Computed values

According to HSE06+D3(BJ), tetragonal potassium orthovanadate (K₃VO₄) (I-42m, #121) has a theoretical smallest direct gap of 5.256 eV.
Experimentally, unstrained ZrSe2 (P-3m1) has a smallest direct gap of 1.61 eV. At the HSE06 hybrid DFT level, trigonal zirconium diselenide (ZrSe₂) (P-3m1, #164) ([1-100] axis strained uniaxially by +1%) (remark: doubtful: the step to a band edge, which was taken from another method's bands, may not hold here) shows a theoretical smallest direct gap of 1.585 eV.
According to HSE06 hybrid DFT, trigonal Cu₂InGaO₄ (P-3m1, #164) has a theoretical smallest direct gap of 3.078 eV.
At the PBE+rVV10L level, Sc3InN4 (Pm-3m) shows a theoretical smallest direct gap of 0.702 eV.